Calculations on ZnBeTe2 (#115) (temperature: 300) with Boltzmann equation in PBEsol yield an average lattice thermal conductivity at 300 K from the Boltzmann transport equation (PBEsol) of 21.15 W m-1 K-1, a lowest directional κL at 300 K from the PBEsol phonon Boltzmann transport equation of 18.26 W m-1 K-1, a ratio of highest to lowest directional lattice thermal conductivity at 300 K from the Boltzmann transport equation with PBEsol of 1.24, an average fractional linewidth Γ/ω at T = 300 K from the phonon BTE with PBEsol force constants of 0.53 % and a ratio of off-diagonal to total phonon thermal conductivity at 300 K in a PBEsol BTE calculation of 0.18 %. Calculations on ordered Hg0.2Zn0.8Se(11-20) surface (#160) with r2SCAN+rVV10 yield a surface energy σ of 0.45 J m-2. Calculations on C14 ScFe2 with r2SCAN, from the optical spectrum yield a Drude plasma frequency of 2.87 eV. With DD-RSH-CAM with spin-orbit coupling, we obtain for AgMg2GaTe4 (#121) a calculated Eg^dir − Eg (DD-RSH-CAM) of 0.00 eV. With DFT-r2SCAN, we obtain for alpha-germanium nitride(10-10) surface (remark: may be polar) a surface energy σ of 2.08 J m-2. With DFT-r2SCAN, we obtain for the (110) surface of Pd2NbAl (P4/mmm) a surface energy σ of 1.82 J m-2. Calculations on Mg3BiSb (#156) with r2SCAN+rVV10 yield a density ρ of 5.02 g/cm³, a decomposition energy ΔEd (compound minus competing phases) of 6 meV/atom and an E_coh of 2.55 eV per atom. With Boltzmann equation in the hybrid HSE06, we obtain for Fe2SiO4 (iron orthosilicate) (#62) (remark: without scattering by spins, k-mesh untested) a HSE06 Boltzmann-transport lattice thermal conductivity anisotropy (highest/lowest direction) at 300 K of 2.47, a phonon thermal conductivity κph in the direction where it is lowest, from the Boltzmann equation with HSE06 at 300 K of 2.01 W m-1 K-1, an average lattice thermal conductivity at 300 K from the Boltzmann transport equation (HSE06) of 3.80 W m-1 K-1 and a HSE06 mean lattice thermal conductivity κ_lat at 300 K including boundary scattering in 20 nm grains of 2.37 W m-1 K-1. In experiments on it, the thermal conductivity is 3 W/(m K) (polycrystal, 94% dense, 295 K, quoted from Takeda et al.). Calculations on TiCrAs2(211) surface (#51) with DFT-r2SCAN yield a surface energy σ of 1.17 J m-2. With DFT-HSE06, we obtain for Ag3SbO4 (#91) an enthalpy of formation of -0.64 eV per atom. With DFT-r2SCAN, we obtain for ZrVN (#129) a principal plasma energy ratio ħω_p,mid/ħω_p,max of 0.98, a solar absorptivity of a planar surface of 46 %, a visible light transmittance of a film 200 nm thick of 0.00 %, a plasmonic figure of merit −ε′/ε″ at 555 nm of 0.00, a spectral reflectance at 555 nm of 43 % and a polarization-dependent reflectance difference (555 nm) of 3 points. With Meep, on r2SCAN, we obtain for Fe2Co2Ge (#166) a wire-grid polarizer extinction ratio at 365 nm of 29.5 dB and a WGP transmittance at 365 nm of 66 %. Calculations on CuAsSe (Pmn21) with phonons alone in PBEsol, at 300 K yield an electron MFP at 300 K of 6.5 nm. With r2SCAN+rVV10, we obtain for orthorhombic indium monosulfide a calculated bandgap energy of 1.43 eV. As measured, it has a band gap of 2.07 eV (β, orthorhombic, indirect). Calculations on MnIrCl6 (#5) with DFT-HSE06 yield a calculated bandgap energy of 0.59 eV. With Meep, on r2SCAN, we obtain for Ni3(O2)4 (R-3) a wire-grid polarizer extinction ratio at 193 nm of 9.3 dB and a WGP transmittance at 193 nm of 36 %. Calculations on RbCrV2O7(001) surface (#14) with r2SCAN+U yield a surface energy σ of 0.54 J m-2. With r2SCAN+rVV10, we obtain for BaTe3O8 (#84) a largest longitudinal-mode acousto-optic figure of merit of 9.60 10⁻¹⁵ s³/kg, a maximum n⁷p²/(ρv) for Brillouin scattering of 94.9 10⁻⁹ m² s/kg, a pressure derivative of the average refractive index (dn/dP) of 2.12 10⁻³ per GPa and a largest stress-optical coefficient of 10.08 per TPa. With vdW-DF-cx, we obtain for SiTe (silicon monotelluride) (#36) an enthalpy of formation of 0.03 eV per atom. Calculations on lime (calcium oxide) with r2SCAN for the defects, against the other code's G0W0 band edges yield a p-type pinning energy E_pin(p) − E_VBM(G₀W₀) of 0.57 eV and an n-type doping limit below the G0W0 CBM of 0.20 eV. With an independent-particle absorption spectrum (r2SCAN, shifted to HSE06's gap), we obtain for Pb3(BO3)2 (C2/m) a calculated absorption onset relative to the band gap of 0.15 eV, a refractive-index anisotropy at 589 nm of 0.137 and a refractive index at a wavelength of 589 nm of 2.07. With DFT-r2SCAN, we obtain for Sr3TiTa4O15 (Pc) a density ρ of 6.92 g/cm³, a decomposition energy ΔEd (compound minus competing phases) of 34 meV/atom and an E_coh of 6.97 eV per atom. With MPB, on r2SCAN, we obtain for ScInTe3 (R3m) (gap: own) (remark: the shortest wavelength that was tried) a shortest wavelength with anomalous dispersion in a waveguide of 1580 nm. With DFT-r2SCAN, we obtain for K2Zn6O7 (#136) a density ρ of 4.98 g/cm³, a decomposition energy ΔEd (compound minus competing phases) of 5 meV/atom and an E_coh of 3.63 eV per atom.